{"compound": "Ca3Ag2Zn", "space_group": "C2/m", "method": "DFT (PBEsol)", "DOS near E_F (about ±0.4 eV) [states/eV per atom]": 0.703}
{"compound": "triclinic mercury thallium fluoride (HgTlF₆)", "space_group": "No. 2", "system": "2D sheet, 2-layer-thick film", "method": "r2SCAN+D3(BJ)", "work function φ [eV]": 9.17}
{"compound": "tetragonal barium silver arsenide (BaAg₄As₂)", "space_group": "No. 136", "system": "point defect Se_As, substitution level 1/8", "method": "r2SCAN+SOC", "remark": "doubtful: it includes the strain energy of another functional's geometry", "energy of substitution [eV]": -0.80}
{"compound": "trigonal barium strontium niobium oxide (Ba₃SrNb₂O₉)", "space_group": "No. 164", "method": "SevenNet-l3i5 (machine-learned potential)", "volume [Å^3/atom]": 16.4, "lab value": "Ba3SrNb2O9 (P63/mmc): volume 16.33 Å³/atom (diffraction)"}